DFT results

r2SCAN gives trigonal uranium technetium carbide UTc2C2 in P-3m1 a crystal density of 12.11 g cm⁻³, a decomposition energy ΔE_d (compound minus competing phases) of 116 meV per atom, a cohesion energy of 6.76 eV per atom and a total density of states (TDOS) at E_F of 0.85 per eV per atom.
r2SCAN gives tetragonal sodium dihydrogen phosphide (NaPH2) in I-4 a V/N of 20.0 Å^3/atom.
HSEsol predicts that monoclinic P2 Pt1 Si2 in P2_1/c has a net magnetization of 0.00 μB per atom.
PBE predicts that NiBe2B in Fm-3m has a V/N of 7.8 Å^3/atom.
r2SCAN predicts that tetragonal lithium manganese copper phosphide Li3Mn2Cu2P3 in I4mm has a crystal density of 4.14 g cm⁻³, a decomposition energy ΔE_d (compound minus competing phases) of 76 meV per atom and a cohesion energy of 3.45 eV per atom.
DD-r2SCANH with spin-orbit coupling gives NaAg2AlF6 in R-3 a difference between the lowest direct and fundamental band gaps (E_dir − E_g) in DD-r2SCANH of 0.18 eV.
r2SCAN predicts that L12 La3In in Pm-3m has a calculated VBM–CBM gap of 0.00 eV. Experiment gives it a band gap of 0 eV (a metal, no gap).
r2SCAN+rVV10 gives orthorhombic thallium mercury selenide Tl2Hg3Se4 in Pnma a V/N of 28.1 Å^3/atom. Measurements on Tl2Hg3Se4 (C2/c) find a volume of 27.26 Å³/atom (293 K, diffraction).
r2SCAN predicts that hexagonal lithium iron phosphide LiFe6P4 in P-6m2 has an absolute spin polarisation at the Fermi level of 6 %.
r2SCAN predicts that hexagonal barium copper arsenide BaCuAs in P-6m2 has a heat of formation of -0.90 eV per atom.
r2SCAN gives Ta2CoRu in Fm-3m a V/N of 15.2 Å^3/atom.
HSE06 predicts that BaTa2O6 in P-31m has a calculated smallest valence-to-conduction band separation at the same k-point of 6.13 eV. In the lab, BaTa2O6 (tetragonal, P4/mbm) shows a band gap of 3.8 eV.